Computed values

Within MACE-MPA-0 (machine-learned potential), AuPd₃Sn₄ in C2/m (remark: without LO-TO splitting) is found to have a highest Γ-point phonon frequency of 184 1/cm.
Rb5PI2 in P4/mmm was studied in PET-MAD-S 1.6 (machine-learned potential) (remark: doubtful: it relaxed to a cell whose proportions differ from the given one's by over 8%; without LO-TO splitting), where its highest Γ-point phonon frequency equals 129 1/cm.
Within MACE-MPA-0+D3(BJ) (machine-learned potential), Al₂BaO₆Pb in I-42m (remark: without LO-TO splitting) is found to have a highest Γ-point phonon frequency of 626 1/cm.
Within MACE-MPA-0 (machine-learned potential), thallium indium disulfide-II in R-3m (remark: without LO-TO splitting) is found to have a highest Γ-point phonon frequency of 252 1/cm.
Within PET-OMat-S (machine-learned potential), InGaSbAs in Pmm2 (remark: without LO-TO splitting) is found to have a highest Γ-point phonon frequency of 210 1/cm.
C₃Ge₅ in P-43m (under uniaxial strain of +2% in the [001] direction, other dimensions fixed) was studied in DFT-PBE (remark: without LO-TO splitting), where its highest Γ-point phonon frequency equals 581 1/cm.
Within DFT-PBEsol, vacancy-ordered double perovskite cesium hafnium iodide (biaxially strained by +3% in the (110) plane) (remark: without LO-TO splitting) is found to have a highest Γ-point phonon frequency of 153 1/cm.
Bi₃Lu₄P in Pm-3m was studied in DFT-PBEsol (remark: without LO-TO splitting), where its highest Γ-point phonon frequency equals 161 1/cm.
Experimentally, unstrained BN (hexagonal, AA' stacking, P63/mmc) has a highest zone-centre phonon of 1366 cm⁻¹ (Raman spectroscopy). boron nitride (BN) in P-6m2 (biaxially strained by +1% in the (0001) plane) was studied in optB88-vdW (remark: without LO-TO splitting), where its highest Γ-point phonon frequency equals 1307 1/cm.
HfZrN2 in P4/mmm (at 9 GPa) was studied in SevenNet-0 (machine-learned potential) (remark: without LO-TO splitting), where its highest Γ-point phonon frequency equals 395 1/cm.
B2 CoFe in Pm-3m (at 3 GPa) was studied in MACE-MPA-0 (machine-learned potential) (remark: without LO-TO splitting), where its highest Γ-point phonon frequency equals 227 1/cm.
Within EAM (force field), Co₅CuPt₂ in P3m1 (remark: without LO-TO splitting) is found to have a highest Γ-point phonon frequency of 311 1/cm.